DFT results

Within GGA-PBEsol, yellow-phase PbRbI3 is found to have a formation energy from the elements of -1.17 eV per atom.
A neutral O vacancy (4-fold site) in LiGaSiO4 (C2/m) (28-atom cell, from the pure elements) was studied in MACE-MPA-0 (machine-learned potential), where its formation energy equals 5.77 eV.
Within rev-vdW-DF2, a sheet of ordered InTe0.5Se0.5 (P3m1) (1-layer-thick film) (remark: doubtful) is found to have a valence band maximum below the vacuum level of 5.82 eV.
Within WC, a (110) film of TiO2 (approximately 13 Å thick) is found to have an electron affinity χ of 5.28 eV.
SnCs2I6 (Fm-3m) was studied in GGA-PBEsol, where its volume equals 42.8 Å³/atom. Measurements on SnCs2I6 (Fm-3m) find a volume of 43.67 Å³/atom (293 K, diffraction).
ScPO4 (I-4) was studied in PBE0, where its calculated max. energy gap near EF equals 7.457 eV and its calculated gap between the highest occupied and lowest unoccupied levels equals 7.457 eV. Experimentally, ScPO4 (I41/amd) has an optical gap of 7.5 eV (powder, exciton peak in VUV luminescence excitation spectrum).
The (010) surface of Ge2BiSbTe5 (Cm) (12.1 Å film) was studied in r²SCAN (remark: doubtful: it includes the strain energy of another functional's geometry), where its surface energy equals 0.15 J/m2.
Within GGA-PBE, Mg2ZnPd (Fm-3m) is found to have a near-Fermi-level density of states (DOS, window half-width ≈ 0.2 eV) of 0.306 states/eV per atom and an average Fermi velocity of 11.12 10⁵ m/s.
Within PET-OMAD-S (machine-learned potential), HgCd2S2Te (P3m1) is found to have a bulk modulus K of 51 GPa.
Neutral In_Al in AlIn2PSb2 (P3m1) (24-atom supercell) was studied in GGA-PBE, where its near-Fermi-level density of states (DOS, window half-width ≈ 0.4 eV) equals 0.072 states/eV per atom.
Y substituting for Lu in zircon-type LuPO4 (I41/amd) (1 in 6) was studied in GGA-PBEsol, where its energy of substitution equals -0.32 eV.
Within vdW-DF-C09, a sheet of LaTe3 (Cmcm) (1-layer-thick film) is found to have an E_vac − EF of 5.32 eV. Experiment gives LaTe3 (Cmcm) a work function of 4.7 eV (film, 20 nm, (010) face, Kelvin probe force microscopy immediately after exfoliation).